DFT results

Li2CaSi [F-43m] / PBEsol (remark: without LO-TO splitting) / highest zone-center phonon 326 cm-1
Ba3Hf2O7 [I4/mmm] / revPBE0 (remark: without LO-TO splitting) / highest zone-center phonon 668 cm-1
Hg₃Pt₂Sr [P6/mmm] / MACE-MPA-0 (machine-learned potential) (remark: without LO-TO splitting) / highest zone-center phonon 146 cm-1
MnGa2Al6 [P-62m] / HSE06 (remark: without LO-TO splitting) / highest zone-center phonon 338 cm-1
CoNiRh₂ [I4̄m2], in the CoRh₂Pt lattice / PBEsol (remark: without LO-TO splitting) / highest zone-center phonon 196 cm-1
Sc3Pd2Zn [P4/mmm] / r2SCAN (remark: without LO-TO splitting) / highest zone-center phonon 257 cm-1
As₄In₆PSb [P3m1] / PBEsol (remark: without LO-TO splitting) / highest zone-center phonon 298 cm-1
Nb₂Ni [P6₃/mmc] / HSE06 (remark: without LO-TO splitting) / highest zone-center phonon 223 cm-1
zinc-blende BP, uniaxially strained by -2.4% along [001], zero transverse strain / r2SCAN (remark: without LO-TO splitting) / highest zone-center phonon 839 cm-1 [measured: unstrained BP (zinc blende, F-43m): highest zone-centre phonon = 794 cm⁻¹ (300 K, Raman scattering)]
AlCu₂Ni [F4̄3m], in the PtCu₂Al lattice / PBEsol (remark: without LO-TO splitting) / highest zone-center phonon 254 cm-1
MgP2O6 [C2/m] / r2SCAN (remark: without LO-TO splitting) / highest zone-center phonon 1290 cm-1
Cu₂GePt₃ [Cmmm], in the Ni₃Cu₂Ge lattice / MACE-MPA-0 (machine-learned potential) (remark: without LO-TO splitting) / highest zone-center phonon 326 cm-1